DFT results

According to DFT-PBEsol, ThPt2Si2(100) surface (space group P4/nmm) (thickness t = 8.5 Å) has a vacuum work function of 4.1 eV. At the rev-vdW-DF2 level, a two-dimensional (2D) nanosheet of rhombohedral GST124 (layer count 1) shows an ionization energy of 5.1 eV. According to MACE-MPA-0+D3(BJ) (machine-learned potential), GaAl4P5 (space group Imm2) has a ΘD (elastic) of 484.8 K. According to SevenNet-l3i5 (machine-learned potential), the V_C^{0} defect (site 2 of 3) in Hf4WC5 (space group R-3m) (30-site supercell, all Δμ = 0 relative to the elemental phases) has a defect formation enthalpy ΔHf of 1.5 eV. According to DFT-r2SCAN, Cl substituting for Se in VSe2 (space group P-3m1) (under +1.5% of biaxial strain in the (0001) plane, 1 in 16) (remark: doubtful: it includes the strain energy of another functional's geometry) has a ΔE_sub of -1.2 eV. At the PBE+D3(BJ) level, TiSn2S3Se3 (space group P3m1) shows a calculated E_gap (HOMO-LUMO) of 0.199 eV and a calculated maximum gap around the Fermi energy of 0.210 eV. According to DFT-PBEsol, the (10-10) surface of YGaPb (space group P-62m) (19.9 Å film) has a surface energy of 0.9 J/m². Measurements on Ge (Fd-3m) find a volume of 22.64 Å³/atom (298 K, diffraction). At the SCAN level, diamond-cubic germanium (space group Fd-3m) shows a mean atomic volume of 23 Å3/atom. At the RPBE+D3 level, the (100) surface of PbCaO2 (space group Pmma) (4.9 Å film) shows an electron affinity (EA) of 1.4 eV. According to RPBE, the (110) surface of PbSnTe2 (space group P4/mmm) (13.0 Å film) has an ionization energy of 4.2 eV. According to RPBE, the (0001) surface of AuAg3 (space group P63/mmc) (9.4 Å film) has a vacuum work function of 4.3 eV. At the DFT (LDA) level, Sn3PbSe4 (space group Pm-3m) shows a mean atomic volume of 26 Å3/atom. According to PET-OMat-S (machine-learned potential), Cd2MgZnSe4 (space group Pm) has an incompressibility of 46 GPa. At the DFT-PBEsol level, Ga substituting for Zn (site 2 of 5) in MgCd2Zn5O8 (space group P3m1) (1 in 15) shows a calculated E_gap (HOMO-LUMO) of 0.000 eV and a calculated maximum gap around the Fermi energy of 0.213 eV. According to r2SCAN+SOC, CdHgSSe(11-20) surface (space group P3m1) (thickness t = 4.3 Å) (remark: doubtful: it includes the strain energy of another functional's geometry) has a surface energy of 0.2 J/m². According to DFT-PBEsol, ordered Hf0.25Zr0.75N(11-20) surface (space group P-6m2) (thickness t = 4.7 Å) has a calculated band gap of 0.0 eV. According to DFT-PBE, Ga3AlAs2Sb2 (space group Pmm2) has a unit cell dimension a of 4.236 Å, a cell length b of 4.239 Å and a length of lattice vector c of 11.96 Å. At the DFT-PBE level, the C_i^{0} defect in Nb2AlC MAX phase (biaxial ε∥ = -0.75%, (0001) plane in the ordered lattice's basis, cell size 32 atoms, μi at pure-element values) shows a defect formation enthalpy ΔHf of 1.1 eV. At the DFT-PBE level, SbGa2P2As(100) surface (space group Imm2) (thickness t = 3.9 Å) shows a ⟨dNN⟩ of 2.390 Å, a slab thickness between the outermost nuclei of 2.551 Å and a smallest interatomic separation of 2.310 Å. According to PBE0@PBE, MgZn2S2Se(11-20) surface (space group P3m1) (thickness t = 7.8 Å) has an electron affinity (EA) of 2.9 eV. At the revPBE+D3 level, monoclinic AlGaO3 (space group C2/m) shows a mixing energy relative to Al2O3 and Ga2O3 in the C2/m structure of -14.82 meV per atom. At the DFT-r2SCAN level, zircon lutetium orthovanadate(110) surface (thickness t = 7.5 Å) shows a ⟨dNN⟩ of 1.793 Å, a slab thickness between the outermost nuclei of 6.894 Å and a smallest interatomic separation of 1.697 Å. According to HSEsol, GeLuScTiO6 (space group R3) has a calculated band gap of 2.9 eV. At the DFT-r2SCAN level, a film, in (110) orientation, of niobium monoxide (NbO) (ca. 8 Å thick, outermost niobium exchanged for tungsten) shows an electronic density of states near the Fermi level (within about 0.2 eV) of 0.449 states/eV per atom.